First-principles data

Within GW (G0W0 from PBEsol), CsMgF3 in Pm-3m is found to have a computed band gap of 10.59 eV.

ordered ZnS0.5Te0.5 in P3m1 (+3% (0001) biaxial strain) was studied in PET-OMat-S (machine-learned potential), where its energy relative to the unstrained cell equals 13.96 meV/atom and its mean in-plane stress, positive in tension equals 2.890 GPa.

Within DFT (PBEsol), B2AsSb in P-4m2 is found to have a volume of 15.7 Å³/atom.

Measurements on WP (orthorhombic MnP-type (B31), Pnma) find a resistivity of 40 μΩ cm (single crystal, 295 K, four-probe resistivity). Within DFT (r2SCAN), WP in P63/mmc is found to have a resistivity from phonons at 300 K (in the basal plane) of 28.43 μΩ cm, a resistivity from phonons at 300 K (along c) of 13.07 μΩ cm and an electrons' mean free path at 300 K of 5.408 nm.

L12 ScGa3 in Pm-3m was studied in DFT (PBEsol) (remark: without LO-TO splitting), where its top optical phonon equals 255 cm-1.

Within PET-OMAD-S (machine-learned potential), zinc-blende AlP in F-43m (+3% biaxial strain in the (001) plane) is found to have a volume of 21.0 Å³/atom.

ordered Sc0.5Al0.5N in R-3m (-1.6% (0001) biaxial strain) was studied in DFT (PBEsol), where its volume equals 9.5 Å³/atom.

As measured, LaAlO3 (R-3c) has a volume of 10.85 Å³/atom (diffraction). rhombohedral perovskite LaAlO3 was studied in MACE-MPA-0 (machine-learned potential), where its volume equals 11.2 Å³/atom.

Within Stillinger-Weber (force field), HgZn2Se2Te in P3m1 is found to have a shear modulus (Hill average) of 23.31 GPa, a Young's modulus (Hill average) of 62.10 GPa, an elastic constant C11 of 103.9 GPa, an elastic constant C12 of 49.76 GPa, an elastic constant C13 of 40.05 GPa and an elastic constant C33 of 89.90 GPa.

Experiment gives Ti (phase not stated) a Debye temperature of 420 K (calorimetric, from low-temperature heat capacity). face-centered cubic Ti was studied in DFT (PBEsol), where its elastic Debye temperature equals 364.8 K.

Within DFT (PBEsol), WSi in Pm-3m is found to have an elastic constant C44 of 99.18 GPa, a Poisson's ratio (Hill average) of 0.382, a longitudinal speed of sound in a polycrystal of 5.143 km/s, a transverse speed of sound in a polycrystal of 2.244 km/s and an elastic Debye temperature of 313.7 K.

Experimentally, Cu (Fm-3m) at ambient pressure has a shear modulus of 48.3 GPa (293 K, 99.9% purity), a Young's modulus of 120 GPa (293 K, soft), a C44 of 75 GPa (from elastic measurements) and a Poisson's ratio of 0.343 (annealed). Experimentally, Cu (cubic, Fm-3m) at ambient pressure has a C12 of 122 GPa (single crystal, 298 K, adiabatic). Experimentally, Cu (fcc, Fm-3m) at ambient pressure has a C11 of 168 GPa (single crystal). Cu (at p = 4.5 GPa) was studied in PET-OMAD-S (machine-learned potential), where its shear modulus (Hill average) equals 57.85 GPa, its Young's modulus (Hill average) equals 156.2 GPa, its elastic constant C11 equals 211.6 GPa, its elastic constant C12 equals 155.1 GPa, its elastic constant C44 equals 93.11 GPa and its Poisson's ratio (Hill average) equals 0.350.

γ-LiBO2 (+1.5% (001) biaxial strain, out-of-plane dimension fixed) was studied in PET-OMAD-S (machine-learned potential), where its energy relative to the unstrained cell equals 3.540 meV/atom and its mean in-plane stress, positive in tension equals 5.109 GPa.

When unstrained AuIn2 (Fm-3m) is measured, the volume is 22.91 Å³/atom (diffraction). Within DFT (PBEsol), blue gold (AuIn2) (+2% (111) biaxial strain) is found to have a volume of 23.9 Å³/atom.

Within PET-OMat-S (machine-learned potential), Ba2NH in R-3m (+1% biaxial strain in the (0001) plane, other dimensions held) is found to have an energy relative to the unstrained cell of 1.364 meV/atom and a mean in-plane stress, positive in tension of 0.868 GPa.

Pb2ZnSe2Te in I4/mmm was studied in DFT-LDA, where its lowest optical phonon at the zone centre (negative if imaginary) equals -64.72 cm⁻¹.